We ran r2SCAN+rVV10 on HfSnSe$_{3}$ (Pnma, No. 62) and found that its computed band-gap energy is 1.0 eV. We ran DD-RSH-CAM with spin-orbit coupling on YZrF$_{7}$ (P2$_{1}$, No. 4) and found that its computed band-gap energy is 12.8 eV. We ran HSE06 on In$_{4}$Se$_{3}$ (Pnnm, No. 58) and found that its computed band-gap energy is 0.6 eV. Experiment gives it a band gap of 0.64 eV (orthorhombic, direct). We ran HSE06 on Mg$_{4}$HgSe$_{5}$ (R3m, No. 160) and found that its computed band-gap energy is 1.7 eV. We ran DD-RSH-CAM with spin-orbit coupling on chalcopyrite CdSiAs$_{2}$ and found that its computed band-gap energy is 1.6 eV. Experimentally, it has a band gap of 1.55 eV. When PbBrCl (Pnma, No. 62) is calculated with HSE06, the computed band-gap energy is 4.3 eV. When Ce$_{2}$AlVO$_{6}$ (P2$_{1}$/c, No. 14) is calculated with r2SCAN+U, the computed band-gap energy is 0.1 eV. When thortveitite-type Sc$_{2}$Ge$_{2}$O$_{7}$ (C2/m, No. 12) is calculated with HSE06, the computed band-gap energy is 6.4 eV.